Computed values

formula, space group, case, theory, remark, result, lab value
NbPdGa, "P-6m2, #187", -, DFT (PBEsol), -, density of states within about 0.2 eV of the Fermi energy 0.703 states/eV per atom; ⟨vF⟩ 2.681 10⁵ m/s; Voigt–Reuss–Hill shear modulus 70.64 GPa; Young's modulus (Voigt–Reuss–Hill average) 187.9 GPa; second-order elastic constant C11 312.3 GPa; second-order elastic constant C12 159.2 GPa, -
Mn3Rh, Pm-3m, "+2.25% biaxial strain in the (001) plane, other dimensions held", r2SCAN meta-GGA, "doubtful: the cells may be in different spin or electronic states, so their differences needn't come from the stated change; without LO-TO splitting", highest optical phonon frequency at Γ 368 cm-1, -
HfSnPtSe5S, "P1, #1", -, rVV10, -, incompressibility 33 GPa, -
CaFeOS, "P2_1, #4", -, TASK, -, computed band-gap energy 1.1 eV, "CaFeOS (polar hexagonal layered, CaZnOS type, P63mc): band gap = 1.43 eV (powder, diffuse reflectance UV-visible spectroscopy)"
SrSi2 (strontium disilicide), "P-3m1, #164", -, TM, -, computed band-gap energy 0.0 eV, "SrSi2 (SrSi2 type, P4332): band gap = 0.04 eV (thermal gap from carrier density at 180-300 K, Hall carrier density)"
Ga4NAs2Sb, "I-42m, #121", -, rev-vdW-DF2, -, computed band-gap energy 0.2 eV, -
ZrGaTl2, "I4/mmm, #139", -, PET-OMAD-S (machine-learned potential), -, formation energy per atom -0.1 eV/atom, -
Sr2ZrAlO6, Fm-3m, -, MACE-MPA-0 (machine-learned potential), -, volume per atom 13 Å³ per atom, -
NaCuHgSnS4, "I-4, #82", -, DFT (PBEsol), -, second-order elastic constant C33 62.22 GPa; second-order elastic constant C44 21.62 GPa; VRH Poisson's ratio 0.369; polycrystalline longitudinal sound velocity 3.924 km s⁻¹; transverse wave speed cT in a polycrystalline solid 1.788 km s⁻¹; θD^el 209.7 K, -
NbWMo2Si8, "P4/mmm, #123", -, PET-OMat-S (machine-learned potential), -, formation energy per atom -0.4 eV/atom, -
Y2O2Te, I4/mmm, at 5 GPa, WC, -, computed minimum direct energy gap 2.286 eV, -
Y3OsZn2, "P4/mmm, #123", -, r2SCAN meta-GGA, without LO-TO splitting, highest optical phonon frequency at Γ 205 cm-1, -
CaAgMgSi2, "I-4m2, #119", same cell size and shape as CaAgZnSi2, HSE06 hybrid DFT, -, softest optical mode frequency at q = 0 (negative if unstable) 122.8 cm-1, -
Cu2HgO4, "I4_1/amd, #141", -, HSE06 hybrid DFT, -, computed minimum direct energy gap 2.567 eV, -
Sc3SbBi2, P-3m1, -, DFT (PBEsol), -, formation energy per atom -0.8 eV/atom, -
hexagonal close-packed nickel, -, -, HSE06 hybrid DFT, "doubtful: the run may have ended in a false, metastable or unconverged electronic or spin state", density of states within about 0.2 eV of the Fermi energy 0.356 states/eV per atom; near-EF spin polarization -31.83 %; maximum local spin moment 0.950 μB, "Ni (Fm-3m): ordered moment = 0.62 μB (for Ni, neutron scattering)"
Al3NiPt4, "I4/mmm, #139", -, LAK, doubtful: it includes the strain energy of another functional's geometry, formation energy per atom -0.8 eV/atom, -
kotulskite (PdTe), P63/mmc, -, r2SCAN+D3(BJ)-ATM, -, basal-plane ρλ 12.93 10⁻¹⁶ Ω m²; ρ0 × λ (∥ c) 7.147 10⁻¹⁶ Ω m², -
CaZrO3 (calcium zirconium oxide), "R-3, #148", -, PBEsol+U, -, electron band mass 1.77 m0, -
YAgCuSi2, "I-4m2, #119", -, PET-OMAD-S (machine-learned potential), -, formation energy per atom -0.5 eV/atom, -
BaSrPd2Al4, "Amm2, #38", -, DFT (PBEsol), -, incompressibility 55 GPa, -
Au2ZnGa2, "P-3m1, #164", -, r2SCAN+D3(BJ)-ATM+SOC, -, formation energy per atom -0.2 eV/atom, -
Pb2ZrTiO6 (PZT 50/50), "Cm, #8", "biaxial ε∥ = -4.5%, (010) plane", HSE06 hybrid DFT, -, volume per atom 13 Å³ per atom, -
CdIrZn2, "I-4m2, #119", -, DFT-LDA, -, volume per atom 14 Å³ per atom, -
ZrFe4Au, "F-43m, #216", "biaxial ε∥ = -0.5%, (001) plane", r2SCAN meta-GGA, -, magnetic moment per atom 1.5 μB per atom, -
HfZrS2Te2, "P3m1, #156", -, optPBE-vdW, -, density of states within about 0.2 eV of the Fermi energy 0.216 states/eV per atom; Voigt–Reuss–Hill shear modulus 13.78 GPa; Young's modulus (Voigt–Reuss–Hill average) 35.09 GPa; second-order elastic constant C11 87.42 GPa; second-order elastic constant C12 20.28 GPa; second-order elastic constant C13 8.79 GPa, -
Ba2AuO2Cl, "R-3m, #166", "biaxial ε∥ = +2%, (11-20) plane", DFT (PBEsol), without LO-TO splitting, highest optical phonon frequency at Γ 584 cm-1, -
RbLiWO4, "I-4, #82", -1.2% axial strain in the [001] direction, DFT-LDA, -, volume per atom 17 Å³ per atom, -
Sn2Te3, P-3m1, -, HSE06 hybrid DFT, -, density of states within about 0.2 eV of the Fermi energy 0.405 states/eV per atom, -
Cs2Rb3LiF6, "C2, #5", -, DFT (PBEsol), without LO-TO splitting, highest optical phonon frequency at Γ 410 cm-1, -
Sc3Br2ClI6, "Cm, #8", -, DFT-LDA, doubtful: it includes the strain energy of another functional's geometry, formation energy per atom -1.6 eV/atom, -
B2CTe, I-42d, -, DFT (PBEsol), -, second-order elastic constant C44 174.8 GPa; VRH Poisson's ratio 0.175; polycrystalline longitudinal sound velocity 7.871 km s⁻¹; transverse wave speed cT in a polycrystalline solid 4.940 km s⁻¹; θD^el 720.8 K, -